DFT results

Q: What does PBEsol give for ScSb2InO6 (R3)?
A: The electron effective mass m* is 0.70 m0.

Task: estimate the rev-vdW-DF2 result for SO2 (sulfur dioxide) (Aea2) (at 1 GPa) (remark: without LO-TO splitting).
Answer: top zone-centre optical mode 1237 cm^-1
In the lab, SO2 (Aea2) at ambient pressure shows a highest zone-centre phonon of 1322 cm⁻¹ (infrared absorption).

Q: What does HSE06 give for WIr3 (Pm-3m)?
A: The cell volume per atom is 14.3 Å³/atom.
As measured, WIr3 (P63/mmc) has a volume of 14.35 Å³/atom (diffraction).

Q: What does PBEsol give for Mg2Cd2SSe2Te (Amm2)?
A: The incompressibility is 47 GPa.

Q: What does rSCAN give for Ge (germanium) (I4/mmm)?
A: The DOS near EF (about ±0.2 eV) is 0.441 states/eV per atom and the average electron speed at the Fermi level is 16.56 10⁵ m/s.

Q: What does HSE06 give for Ag2TiF6 (silver hexafluorotitanate) (P-31m)?
A: The frequency of the lowest Γ-point optical mode (negative values denote imaginary frequencies) is 18.23 cm^-1.

Task: estimate the rVV10 result for OI2 (I41/amd).
Answer: cell volume per atom 26.7 Å³/atom

Task: estimate the r2SCAN+D3(BJ)-ATM result for ZrVBi (I4/mmm).
Answer: DOS near EF (about ±0.2 eV) 0.449 states/eV per atom, DOS spin polarization near EF -37.21 % and maximum spin magnetic moment on a single atom 0.886 μ_B

Q: What does HSE06 give for RhPdZn2 (P4/mmm) (remark: doubtful)?
A: The average electron speed at the Fermi level is 8.423 10⁵ m/s.

Task: estimate the PBEsol result for ordered In2S2Te0.5Se0.5 (Imm2) (+4.5% shear strain between [010] and [001]).
Answer: static dielectric constant 8.6

Q: What does LDA give for Ca2PtPd (P4/mmm)?
A: The enthalpy of formation is -0.77 eV per atom.

Q: What does PBEsol give for Ga4As3Sb (P-4m2)?
A: The enthalpy of formation is -0.24 eV per atom.

Q: What does r2SCAN give for Sc2GaSi2 (P4/mbm)?
A: The phonon-limited basal-plane resistivity at 300 K is 26.08 μΩ-cm, the e-ph resistivity at 300 K (I ∥ c) is 26.82 μΩ-cm, the electron-phonon coupling constant λ is 0.302 and the mean free path le of conduction electrons at 300 K is 8.242 nm.

Task: estimate the SevenNet-l3i5 (machine-learned potential) result for C40 vanadium disilicide (+0.75% shear strain between [11-20] and [1-100]).
Answer: frequency of the lowest Γ-point optical mode (negative values denote imaginary frequencies) 122.0 cm^-1

Task: estimate the GFN1-xTB (tight binding) result for AgCu2Br4 (I-4).
Answer: incompressibility 13 GPa

Q: What does HSE06 give for ReB2-type ruthenium diboride (P6_3/mmc) (-1% uniaxial strain along [0001]) (remark: without LO-TO splitting)?
A: The top zone-centre optical mode is 761 cm^-1.

Task: estimate the MACE-MPA-0 (machine-learned potential) result for TiV3C2P2 (P3m1).
Answer: cell volume per atom 11.3 Å³/atom

Q: What does mBEEF give for Zr2WSi2 (P4/mbm)?
A: The calculated bandgap energy is 0.00 eV.

Task: estimate the PBEsol result for MgNbPt2 (P4/mmm) (remark: without LO-TO splitting).
Answer: top zone-centre optical mode 298 cm^-1

Task: estimate the HSE06 result for GaSiIO6 (P312).
Answer: calculated min. direct gap 2.570 eV

Q: What does HISS give for Ga4PN2Sb (Pm)?
A: The incompressibility is 113 GPa.

Q: What does PBEsol give for ScVO4 (scandium vanadate) (Cmcm)?
A: The calculated min. direct gap is 3.037 eV.
As measured, ScVO4 (I41/amd) has an optical gap of 3.49 eV (77 K, lowest band of the luminescence excitation spectrum).

Task: estimate the PBEsol result for HfTaIr4Zn2 (P4/mmm).
Answer: bulk resistivity at room temperature 8.1 μΩ-cm

Q: What does PBEsol give for ordered Zr0.25Ti0.75Si0.5Ge0.5 (Pm)?
A: The DOS near EF (about ±0.2 eV) is 0.375 states/eV per atom, the GH is 85.31 GPa, the Young's modulus (Voigt–Reuss–Hill average) is 213.9 GPa, the Hill-averaged Poisson ratio is 0.254, the vL (polycrystal) is 6.714 km s⁻¹ and the vt (polycrystal) is 3.856 km s⁻¹.